Calculated properties

| formula | symmetry | case | theory | remark | result | measured |
|---|---|---|---|---|---|---|
| cubic diamond (carbon) | - | - | PBE | without LO-TO splitting | highest optical phonon frequency at Γ 1301 cm^-1 | highest zone-centre phonon = 1332 cm⁻¹ (diamond, single crystal, T2g, Raman) |
| CaBaF₂Cl₂ | R3̄m | under 1 GPa | HSE06@PBE | - | calculated band gap 5.34 eV | - |
| In₂BSb₃ | P3̄m1 | +1% (112̄0) biaxial strain | r2SCAN | - | cell volume per atom 24.6 Å^3/atom | - |
| Li-Mg-Pt-Sn compound LiMgPtSn | F4̄3m | - | optB88-vdW | - | ΔE_f -0.67 eV per atom | - |
| lithium osmium calcium oxide LiOsCa₂O₆ | Fm3̄m | - | PET-OMAD-S (machine-learned potential) | - | cell volume per atom 11.0 Å^3/atom | - |
| barium strontium nickel oxide Ba₂SrNi₂O₆ | I4/mmm | - | PBE+U | - | net magnetic moment μ 0.18 Bohr magnetons per atom | - |
| HZO | I4₁/a | +3% (001) biaxial strain | PBEsol | without LO-TO splitting | highest optical phonon frequency at Γ 652 cm^-1 | - |
| cubic indium(III) phosphide | F4̄3m | - | MACE-MPA-0 (machine-learned potential) | - | H_V (empirical estimate) 4.310 GPa; v_L (polycrystal) 4.856 km/s; isotropic aggregate V_S 2.510 km/s; Debye temperature from elastic constants 279.8 K | microindentation hardness = 4.1 GPa, longitudinal speed of sound = 5.13 km/s, transverse speed of sound = 3.08 km/s, Debye temperature = 420 K (zincblende, 273 K, calorimetric) |
| TiNbSi2 | Immm | +1% biaxial strain in the (001) plane | PBEsol | - | cell volume per atom 15.0 Å^3/atom | - |
| MgPbO2 | P4mm | - | LDA (VWN) | - | calculated direct gap E_g,dir 2.341 eV | - |
| beryllium zinc oxide Be₃ZnO₄ | Amm2 | +2.25% axial strain in the [010] direction | PBE | - | lowest Γ-point phonon frequency excluding acoustic modes (imaginary reported as negative) 118.2 cm^-1 | - |
| gold aluminum selenide AuAlSe₂ | Pmn2₁ | +2.4% axial strain in the [100] direction | PBE+D3(BJ) | doubtful: the k-points may have missed a band edge, or a crossing of bands | CBM effective mass 0.44 m₀ | - |
| barium strontium palladium oxide BaSrPdO₃ | Imm2 | - | PBE | doubtful: it includes the strain energy of another functional's geometry | ΔE_f -1.97 eV per atom | - |
| GeSb₂Se₄ | R3m | - | LDA | doubtful: it includes the strain energy of another functional's geometry | ΔE_f -0.26 eV per atom | - |
| GeTiO₄ | F4̄3m | - | PBEsol | doubtful | average distance from each atom to its closest neighbor 1.761 Å | - |
| ScAg4 | I4/m | at 4 GPa | PBEsol | - | N(E_F) 0.341 states/eV per atom | - |
| Ruddlesden-Popper Zr₂Ba₃S₇ | I4/mmm | -1.6% (001) biaxial strain | r2SCAN+D3(BJ)-ATM | - | calculated direct gap E_g,dir 1.066 eV | unstrained Zr2Ba3S7 (P42/mnm): band gap = 1.28 eV (single crystal, 295 K, photoluminescence peak) |
| hafnium titanium nitride Hf₃Ti₄N₇ | R3̄m | - | PET-MAD-S 1.6 (machine-learned potential) | - | ΔE_f -1.93 eV per atom | - |
| Ti₂Se₃Te | P3̄m1 | - | PBE | - | average DOS within approximately ±0.4 eV of the Fermi level 0.396 states/eV per atom | - |
| Na₂GeO₂ | C2/c | - | PBE | - | cell volume per atom 18.4 Å^3/atom | - |
| lithium carbide LiC | Immm | -1.2% (001) biaxial strain | HSE06@PBE | - | calculated direct gap E_g,dir 4.430 eV | - |
| 6H-silicon carbide | P6₃mc | ε = +1% along [112̄0], all other strain components zero | HSE06@PBE | - | calculated direct gap E_g,dir 4.141 eV | unstrained SiC (3C, F-43m): smallest direct gap = 6.0 eV (298 K) |
| Mn3NiN | Pm-3m | -1.5% uniaxial strain along [001] | PBE | - | net magnetic moment μ 1.45 Bohr magnetons per atom | - |
| Ge₄SSe₂Te | Pm | +2% (001) biaxial strain | rev-vdW-DF2 | - | CBM effective mass 0.22 m₀ | - |
| hexagonal tungsten(VI) oxide | P6/mmm | - | PBE | - | G_VRH 112.5 GPa; E_Hill 278.5 GPa; elastic modulus C11 372.0 GPa; elastic modulus C12 86.88 GPa; elastic modulus C13 31.17 GPa | - |
| B4SbAs2P | P-42m | - | HSE06@PBE | - | calculated band gap 1.52 eV | - |
| Sr2TiMoO6 | P4/mmm | - | PBEsol | - | unit-cell parameter a 3.909 Å; lattice constant c 7.913 Å; theoretical density 5.699 g/cm^3; average distance from each atom to its closest neighbor 2.106 Å | - |
| titanium vanadium oxide TiVO₄ | - | sheet, -0.8% equibiaxial in-plane strain | PBEsol | - | average distance from each atom to its closest neighbor 1.927 Å; distance between the outermost atomic planes 1.966 Å; shortest bond length from Ti to its first coordination sphere 1.942 Å; longest Ti bond length in the first coordination shell 1.963 Å | - |
| In2PAs | P-4m2 | - | r2SCAN | - | bulk modulus K 63 GPa | - |
| Mg3SSe2 | P3m1 | -1.5% uniaxial strain along [11-20], other dimensions held | PBE0@PBE | - | calculated band gap 4.21 eV | - |
| zinc-blende GaN | F-43m | +2.25% uniaxial strain along [111] | GW (G₀W₀@LDA) | - | calculated direct gap E_g,dir 2.558 eV | unstrained GaN (cubic, F-43m): band gap = 3.3 eV |
| rock-salt RbI | Fm-3m | at 1 GPa | B3LYP | - | calculated band gap 5.29 eV | RbI (rocksalt, Fm-3m) at ambient pressure: band gap = 6.1 eV |